{"formula": "Pb2CGe", "sg": "R3m", "xc": "PET-OMAD-S (machine-learned potential)", "lowest optical phonon at the zone centre (negative if imaginary) [cm⁻¹]": 37.89}
{"formula": "InGaSc2N4", "sg": "P-42m", "xc": "DFT (PBE)", "shear modulus (Hill average) [GPa]": 49.37, "Young's modulus (Hill average) [GPa]": 132.4, "elastic constant C11 [GPa]": 177.0, "elastic constant C12 [GPa]": 125.8, "elastic constant C13 [GPa]": 116.0}
{"formula": "CaNi3Si7", "sg": "R-3c", "xc": "DFT (PBE)", "largest spin moment on one atom [μB]": 0.000}
{"formula": "WZrS2Te2", "sg": "Pm", "xc": "PBE+D3(BJ)", "mean distance from the Zr site to its 3 nearest neighbours [Å]": 2.496}
{"formula": "CsHClF", "sg": "Ima2", "case": "under biaxial strain of -1.5% in the (010) plane", "xc": "DFT (PBEsol)", "remark": "without LO-TO splitting", "highest zone-center phonon frequency [cm⁻¹]": 2343}
{"formula": "yttrium tantalate (YTaO4)", "sg": "C2/c", "xc": "HSE06 hybrid DFT", "calculated band gap [eV]": 5.13, "expt.": "YTaO4 (phase not stated): optical gap = 5.1 eV (undoped, absorption and luminescence spectra)"}
{"formula": "Cd2HgZn3Te6", "sg": "P3m1", "xc": "MACE-MPA-0+D3(BJ) (machine-learned potential)", "lowest optical phonon at the zone centre (negative if imaginary) [cm⁻¹]": 17.42}
{"formula": "InAlO3", "sg": "R3", "case": "+2.25% biaxial strain in the (0001) plane", "xc": "HSE06@PBE", "calculated band gap [eV]": 3.67}
{"formula": "Ba2ZrSnO6", "sg": "Fm-3m", "xc": "SCAN", "volume [Å³ per atom]": 14.4}
{"formula": "H2Zn2SiO5", "sg": "Imm2", "xc": "revTPSS", "remark": "doubtful: it includes the strain energy of another functional's geometry", "formation energy [eV per atom]": -1.65, "expt.": "formation enthalpy = -3865 kJ/mol for Zn4Si2H4O10 (298.15 K, melt solution calorimetry)"}
{"formula": "In3GaP4", "sg": "R3m", "case": "-2.4% biaxial strain in the (0001) plane", "xc": "LAK", "hole mass (harmonic mean over directions) [m_e]": 0.265}
{"formula": "TaWS2Se2", "sg": "P3m1", "case": "under biaxial strain of -1.5% in the (0001) plane", "xc": "PBE+D3(BJ)", "lattice constant a [Å]": 3.239, "lattice constant c [Å]": 12.39, "density [g/cm³]": 8.656, "mean distance to the nearest neighbour [Å]": 2.470, "shortest distance from S to its first shell of neighbours [Å]": 2.415, "longest distance from S to its first shell of neighbours [Å]": 2.442}
{"formula": "3C-silicon carbide", "case": "under biaxial strain of -1.5% in the (110) plane", "xc": "PBEsol+D3(BJ)", "energy relative to the unstrained cell [meV/atom]": 8.679, "mean in-plane stress, positive in tension [GPa]": -9.040}
{"formula": "MnOsAl4", "sg": "P4/mmm", "xc": "DFT (PBE)", "net magnetic moment [μB per atom]": 0.33}
{"formula": "PbGeBr6", "sg": "P312", "xc": "SevenNet-l3i5+D3(BJ) (machine-learned potential)", "elastic constant C44 [GPa]": 2.19, "Poisson's ratio (Hill average)": 0.375}
{"formula": "IrCu", "sg": "P4/mmm", "case": "in the AlCu lattice", "xc": "r²SCAN+rVV10", "calculated band gap [eV]": 0.00}
{"formula": "aluminum arsenide (AlAs)", "case": "under biaxial strain of +2.25% in the (001) plane", "xc": "GW (G₀W₀@PBE)", "calculated smallest direct gap [eV]": 2.369, "expt.": "unstrained AlAs (F-43m): smallest direct gap = 3.13 eV"}
{"formula": "Sn5GeSi10", "sg": "P2", "xc": "r2SCAN meta-GGA", "calculated smallest direct gap [eV]": 0.153}
{"formula": "ScYAl2N4", "sg": "P2/m", "xc": "PET-MAD-S 1.6 (machine-learned potential)", "formation energy [eV per atom]": -1.62}
{"formula": "scandium aluminate (ScAlO3)", "sg": "C2/m", "xc": "DFT (PBEsol)", "calculated smallest direct gap [eV]": 4.376}
{"formula": "SmAuSi", "sg": "P4/nmm", "xc": "DFT (PBE)", "volume [Å³ per atom]": 22.3}
{"formula": "Hf3Nb2C5", "sg": "R-3m", "xc": "DFT (PBE)", "remark": "doubtful: it includes the strain energy of another functional's geometry", "formation energy [eV per atom]": -0.90}
{"formula": "Mn2Sb2Te5", "sg": "P-3m1", "case": "no spin", "xc": "DFT-LDA", "calculated band gap [eV]": 0.00}
{"formula": "Cu2InAlO4", "sg": "P-3m1", "case": "on the lattice of Cu2GaAlO4", "xc": "DFT (PBE)", "remark": "doubtful", "hole mass (harmonic mean over directions) [m_e]": 3.323}